InGa₃N₄ in I4̄2m
functional: HSE12
calculated E_gap: 2.53 eV
measured: InGa3N4 (alloy, P63mc): band gap 2.55 eV (film, 105 nm, 295 K, optical transmission)

lanthanum oxide bromide (LaOBr) in P4/nmm
functional: HSE06
calculated E_gap: 5.34 eV
measured: band gap 5.35 eV (powder, diffuse reflectance)

YCoIrGe₂ in I4̄m2
functional: LDA
calculated E_gap: 0.00 eV

RhNiCu in P3m1
functional: LDA
calculated E_gap: 0.00 eV